{"compound": "rhombohedral CsF4Mn", "space_group": "R-3", "method": "r²SCAN+U+rVV10", "volume [Å³ per atom]": 17.8, "experimental value": "CsF4Mn (P4/nmm): volume 16.66 Å³/atom (diffraction)"}
{"compound": "SrRu4O8", "space_group": "I4/m", "method": "r²SCAN", "volume [Å³ per atom]": 10.8}
{"compound": "tetragonal CaFe2N4P", "space_group": "I-42m", "method": "r²SCAN", "volume [Å³ per atom]": 10.9}
{"compound": "tetragonal zircon BiO4V", "method": "GGA-PBE", "volume [Å³ per atom]": 14.8, "experimental value": "volume 14.63 Å³/atom (diffraction)"}
{"compound": "rhombohedral AsNb2Te2", "space_group": "R-3m", "method": "r²SCAN+rVV10", "volume [Å³ per atom]": 23.6}
{"compound": "cubic Ac2CrH6", "space_group": "Fm-3m", "method": "r²SCAN", "volume [Å³ per atom]": 12.6}
{"compound": "monoclinic Ag3AsCl6", "space_group": "P21", "method": "r²SCAN", "volume [Å³ per atom]": 25.2}
{"compound": "orthorhombic B6Fe2Pr", "space_group": "Pmma", "method": "GGA-PBE", "volume [Å³ per atom]": 9.5}
{"compound": "hexagonal AlBa2PtSi2", "space_group": "P-6m2", "method": "r²SCAN", "volume [Å³ per atom]": 26.8}
{"compound": "rhombohedral C2NbV", "space_group": "R-3m", "method": "GGA-PBE", "volume [Å³ per atom]": 10.2}
{"compound": "CsCuThSe3", "space_group": "Cmcm", "method": "GGA-PBE", "volume [Å³ per atom]": 31.6}
{"compound": "hexagonal F4GaK", "space_group": "P-6", "method": "r²SCAN", "volume [Å³ per atom]": 15.3, "experimental value": "F4GaK (Pnma): volume 14.56 Å³/atom (diffraction)"}